First-principles data

crystal & space group & functional & remark & result & observed \\
\hline
Pm-3m TbHg (110) grown on P-4m2 CdZnTe2 (100) [zincblende (110)] & - & r2SCAN+rVV10 & this method failed a lab check: work of separation & work per unit area to separate the interface into two free surfaces 1.34 J/m^2 & - \\
film of P-3m1 TiS2 (0001) on Fm-3m GeTe (100) & - & r2SCAN+rVV10 with HSE06 band edges & - & valence band offset of the film with respect to the substrate -0.698 eV; conduction band offset of the film with respect to the substrate -0.365 eV & - \\
AlPO4 & No. 180 & DFT (r2SCAN) & - & volume 14 Å³ per atom & AlPO4 (P3121): volume 12.86 Å³/atom (diffraction) \\
Fm-3m Ag (100) contact on Pa-3 ZnSe2 (100) & - & r2SCAN+rVV10 with HSE06 band edges & this method failed a lab check: a barrier's change between two metals on one substrate & n-SBH 1.65 eV; p-SBH 0.00234 eV & - \\